compound & theory & a-axis length [Å] & lattice parameter b [Å] & unit-cell parameter c [Å] & volumetric mass density [g cm⁻³] & average nearest-neighbour interatomic distance [Å] & shortest nearest-neighbor distance [Å] & expt. \\
\hline
orthorhombic AgCsCl$_{2}$ & PBE & 4.465 & 19.52 & 5.772 & 4.115 & 2.819 & 2.543 & a = 4.376, b = 19.186, c = 5.685 Å (on the paper's own axes) \\